Calculated properties

RuAl₂ (I4/mmm, No. 139), -0.75% (100) biaxial strain by AM05 => average volume per atom 13.5 A^3/atom
TaPd (P4/mmm) by HSE12s => average volume per atom 16.0 A^3/atom
LiAgSn2Te2F2 (P-4m2) by PET-MAD-S 1.6 (machine-learned potential) => average volume per atom 21.4 A^3/atom
Sc3GaSe3S3 (R3) by PBEsol => average volume per atom 21.5 A^3/atom
C₄H₅NO₄S (P-1, No. 2) by rVV10 => average volume per atom 9.9 A^3/atom [experiment: volume = 10.29 Å³/atom (150 K, diffraction)]
antiperovskite Ba₃SnO (Pm-3m, No. 221), 2 GPa by MACE-MPA-0 (machine-learned potential) => average volume per atom 31.7 A^3/atom [experiment: Ba3SnO (Pm-3m) at ambient pressure: volume = 32.34 Å³/atom (diffraction)]
MgLa2Cu3Al4 (P-4m2) by r2SCAN+SOC => average volume per atom 19.9 A^3/atom
LuInSc2Tl4Se8 (C2/m), at 2 GPa by r2SCAN => average volume per atom 26.0 A^3/atom
TaNi₆Cd (P4/mmm, No. 123), -2% (001) biaxial strain by PBEsol => average volume per atom 11.9 A^3/atom
Cs₂MoCl₄IBr (I4mm, No. 107) by r2SCAN => average volume per atom 33.7 A^3/atom
CdHgZn3Se5 (Imm2), +1% biaxial strain in the (001) plane by Stillinger-Weber (force field) => average volume per atom 25.0 A^3/atom
RbAuF6 (R-3) by PET-MAD-S 1.6+D3(BJ) (machine-learned potential) => average volume per atom 15.4 A^3/atom
AlB2-type tantalum diboride, -1.5% (10-10) biaxial strain by r2SCAN => average volume per atom 9.0 A^3/atom [experiment: unstrained TaB2 (P6/mmm): volume = 8.98 Å³/atom (diffraction)]
Cd₄SnSe₅ (I4/mmm, No. 139) by r2SCAN => average volume per atom 23.8 A^3/atom
Hf₃Zr₃VBi₂ (P-62m, No. 189) by PBEsol => average volume per atom 21.7 A^3/atom
Ga₄Al₂As₃Sb₃ (P3m1, No. 156), -1.5% (0001) biaxial strain by r2SCAN => average volume per atom 25.3 A^3/atom
CdMnSi (P4/nmm, No. 129) by PBEsol (remark: not the ground state) => average volume per atom 15.2 A^3/atom
La3Pd4Cu4 (Immm), +1% uniaxial strain along [100] by HSE06 => average volume per atom 19.9 A^3/atom
RhMgIn₃ (Pm-3m, No. 221) by PBEsol => average volume per atom 26.3 A^3/atom
Co₉Cu₅ (Amm2, No. 38) by MEAM (force field) => average volume per atom 11.5 A^3/atom
La2Zn5Al3 (P-4m2) by SOGGA => average volume per atom 19.2 A^3/atom
YAg2In2 (I4/mmm) by HSE06 => average volume per atom 23.2 A^3/atom
Mg₂SiGeO₆ (P1, No. 1), -0.75% uniaxial strain parallel to [001] by r2SCAN => average volume per atom 10.7 A^3/atom
CuInSn2O6 (R3), -2% uniaxial strain along [11-20] by r2SCAN => average volume per atom 12.4 A^3/atom